DFT results

crystal  symmetry  case  theory  result  expt.
Ba2Se3  P-1  -  r2SCANh  theoretical minimum direct energy gap 2.212 eV  -
IrMgKCl6  P312  -  HSE06  theoretical minimum direct energy gap 3.935 eV; median ħω of optical transitions 10.71 eV  -
ZnNiLu2O6  C2/m  -  PBEsol  theoretical minimum direct energy gap 1.084 eV  -
AgK2Cs3Sb2  R-3m  -1.2% (10-10) biaxial strain  GW (G0W0@r2SCAN)  theoretical minimum direct energy gap 2.339 eV  -
ZnCdS2  P-4m2  +0.8% (110) biaxial strain  HSE06@PBE  theoretical minimum direct energy gap 2.434 eV  -
K3AsP2  C2/c  [100] axis strained by +1.6%, remaining dimensions unchanged  LDA  theoretical minimum direct energy gap 0.589 eV  -
chalcopyrite GaCuS2  -  -  MS1  theoretical minimum direct energy gap 1.158 eV  band gap = 2.43 eV (chalcopyrite, 300 K)
Hg2Zn3Se5  R3m  -  r²SCAN  theoretical minimum direct energy gap 0.195 eV  -
CdNiF6  R-3  ε_[0001] = +2%, uniaxial  HSE06  theoretical minimum direct energy gap 3.846 eV; directional harmonic mean hole mass ⟨1/mh*⟩⁻¹ 3.345 m_0  -
C24H16  P21  at p = 2 GPa  r2SCAN+D3(BJ)  theoretical minimum direct energy gap 0.876 eV  C24H16 (P21): optical gap = 2.21 eV (film, UV-vis absorption onset)
C10H4Cl2N2S  P-1  at p = 6 GPa  HSE06+D3  theoretical minimum direct energy gap 1.788 eV  -
K3BSb2  C2/c  -  TASK  theoretical minimum direct energy gap 2.424 eV  -
LiMgBN2  I-4m2  -  HSEsol  theoretical minimum direct energy gap 4.582 eV; directional harmonic mean hole mass ⟨1/mh*⟩⁻¹ 1.083 m_0; arithmetic mean of the Voigt and Reuss shear moduli 26.72 GPa; Hill-averaged Young's modulus 72.97 GPa; elastic modulus C11 124.4 GPa; elastic modulus C12 56.79 GPa  -
IF5  Cmc21  at p = 3 GPa  MS1  theoretical minimum direct energy gap 4.969 eV  -
LiNa2SbSe4  I-4  -  DD-r2SCANH  theoretical minimum direct energy gap 3.099 eV; median ħω of optical transitions 6.640 eV  -
Al2InP2As  P3m1  at the lattice parameters of GaAl2P2As  HSE06  theoretical minimum direct energy gap 1.676 eV; directional harmonic mean hole mass ⟨1/mh*⟩⁻¹ 0.316 m_0  -